Within GGA-PBEsol, Pd5Co2Fe [Cmmm, no. 65] is found to have a V/N of 13.3 A^3/atom.
InLuCl6 [C2, no. 5] was studied in PET-MAD-S 1.6+D3(BJ) (machine-learned potential), where its V/N equals 27.5 A^3/atom.
SnGe2STe2 [P-3m1, no. 164] (external pressure of 1 GPa) was studied in DFT-LDA, where its V/N equals 24.6 A^3/atom.
Within GGA-PBEsol, PtFeBa2O6 [Fm-3m, no. 225] is found to have a V/N of 12.6 A^3/atom.
Rb2Au2HfTe4 [C2/m] was studied in r²SCAN, where its V/N equals 31.7 A^3/atom.
Ga2Ir2La [P4/nmm, no. 129] was studied in PET-OMat-S (machine-learned potential), where its V/N equals 19.3 A^3/atom.
Within rev-vdW-DF2, Ta2PtTe6 [C2/m, no. 12] (external pressure of 0.5 GPa) is found to have a V/N of 26.7 A^3/atom.
Within PET-OMat-S (machine-learned potential), ScPt5In2 [I4/mmm] is found to have a V/N of 17.1 A^3/atom.
Within HSE06+D3, C2H6Cl2SSe [P21, no. 4] is found to have a V/N of 14.5 A^3/atom. Experiment gives C2H6Cl2SSe (P21) a volume of 13.97 Å³/atom (100 K, diffraction).
Ni5Co [P2/m, no. 10] (+1% (100) biaxial strain) was studied in SevenNet-l3i5 (machine-learned potential), where its V/N equals 10.9 A^3/atom.
Within r²SCAN, PtZrGe2 [P4/nmm, no. 129] (external pressure of 4 GPa) is found to have a V/N of 16.9 A^3/atom.
ScWO4 [I41/a] was studied in PET-MAD-S 1.6 (machine-learned potential), where its V/N equals 11.1 A^3/atom.
Ba2AsVN4 [P4mm] was studied in r²SCAN, where its V/N equals 15.9 A^3/atom.
Within PET-OMat-S (machine-learned potential), K2SnSeTe [P21/m] is found to have a V/N of 40.8 A^3/atom.
PtCo4Ti5 [P4/mmm, no. 123] was studied in r2SCAN+rVV10, where its V/N equals 13.7 A^3/atom.
In2PdPtLa [P4/nmm, no. 129] was studied in GGA-PBEsol, where its V/N equals 22.0 A^3/atom.
ordered Sr0.25Ca0.75S [Cmmm, no. 65] was studied in GGA-PBEsol, where its V/N equals 23.4 A^3/atom.
AlMo6Si [P4/mmm, no. 123] was studied in PET-OMat-S (machine-learned potential), where its V/N equals 15.3 A^3/atom.
Within PET-MAD-S 1.6 (machine-learned potential), V7Mo2 [C2/m] (+0.75% biaxial strain in the (100) plane) is found to have a V/N of 14.1 A^3/atom.
Within vdW-DF3-opt1, SnMo3Nb3Ge [R3, no. 146] is found to have a V/N of 16.5 A^3/atom.
Within GGA-PBEsol, Cu5Ta3 [Cmmm, no. 65] is found to have a V/N of 14.0 A^3/atom.
Within GGA-PBEsol, Sc2In2GaN5 [R3m] is found to have a V/N of 11.4 A^3/atom.
Within rev-vdW-DF2, SnHf3Se7Te [P3m1, no. 156] (+2.4% (0001) biaxial strain) is found to have a V/N of 26.9 A^3/atom.
Within PET-OMat-S (machine-learned potential), Ni5Fe2Mo [I4/mmm, no. 139] is found to have a V/N of 11.6 A^3/atom.
CoRh3 [Pm-3m, no. 221] (+1.5% strain applied along the [110] axis) was studied in OFR2, where its V/N equals 13.1 A^3/atom.
rutile (titanium dioxide) was studied in r2SCAN+D3(BJ), where its V/N equals 10.3 A^3/atom. When it is measured, the volume is 10.40 Å³/atom (diffraction).
CuCoRhTa [F-43m, no. 216] was studied in HSE, where its V/N equals 13.2 A^3/atom.
Within GGA-PBEsol, GaIr2Ti [I4/mmm, no. 139] (-3% strain applied along the [001] axis) is found to have a V/N of 14.0 A^3/atom.
Co2Pt5SiGe3 [P3m1, no. 156] was studied in GGA-PBEsol, where its V/N equals 14.8 A^3/atom.
Within PET-MAD-S 1.6 (machine-learned potential), ZnSnPb2Se4 [P4/mmm, no. 123] is found to have a V/N of 26.9 A^3/atom.
Within r²SCAN, CaC2-type yttrium dicarbide is found to have a V/N of 13.9 A^3/atom. When YC2 (I4/mmm) is measured, the volume is 13.95 Å³/atom (diffraction).
IF5 (iodine pentafluoride) [Cmc21, no. 36] was studied in PET-OMAD-S+D3(BJ) (machine-learned potential), where its V/N equals 16.8 A^3/atom. When IF5 (C2/c) is measured, the volume is 15.91 Å³/atom (diffraction).